Benchmark for NaMgBi (P4/nmm)

Lattice constant a
- lab: 4.712 Å (single crystal, 298 K, single-crystal X-ray diffraction)
- calculated, r2SCAN: 4.716 Å

Lattice constant c
- lab: 7.816 Å (single crystal, 298 K, single-crystal X-ray diffraction)
- calculated, r2SCAN: 7.795 Å